Calculated properties

Ni(CN)Cl (Immm, No. 71) / r2SCAN meta-GGA / average volume per atom: 17.6 A^3/atom
AgAuTe₄ (P2/c, No. 13) / DFT (PBE) / magnetic moment per atom: 0.00 μB per atom
Co₃Be₄As (R3̄m, No. 166), NSP calculation / r2SCAN meta-GGA / average volume per atom: 9.3 A^3/atom
CoFeF₆ (P2₁/c, No. 14) / r2SCAN meta-GGA / mass density: 3.83 g/cm3 / E_compound − E_competing phases: -4 meV per atom / cohesion energy: 4.22 eV/atom
CsCr₂F₆ (C2/m, No. 12) / r²SCAN+U / ΔHf: -2.99 eV/atom
chalcopyrite AgAlSe₂ / DFT (PBE) / mass density: 4.81 g/cm3 / E_compound − E_competing phases: -45 meV per atom / cohesion energy: 3.42 eV/atom; vs experimental value: density 5.07 g/cm³ (chalcopyrite, X-ray)
FeTi2O5 (P1) / r²SCAN+U / magnetic moment per atom: 0.00 μB per atom
YH (Fm-3m) / r2SCAN meta-GGA / average volume per atom: 17.2 A^3/atom
NaBO₂ (I4̄2d, No. 122) / r2SCAN meta-GGA / bulk modulus B0: 161 GPa
GaGe₂As₃ (R3m, No. 160) / a learned potential, on a structure that the potential relaxed and DFT didn't / MLIP-relaxed volume (no DFT relaxation): 22.62 A^3/atom / ΔEf with both energy and relaxation from an ML potential instead of DFT: -0.120 eV/atom / energy relative to competing phases from a machine-learning potential, on a geometry optimized with the potential but not with DFT: 69 meV per atom
MnCoSi (P6̄2m, No. 189) / r2SCAN meta-GGA / average volume per atom: 11.8 A^3/atom; vs experimental value: MnCoSi (Pnma): volume 12.27 Å³/atom (diffraction)
MnFeBeSi (F-43m), no spin / r2SCAN meta-GGA / bulk modulus B0: 245 GPa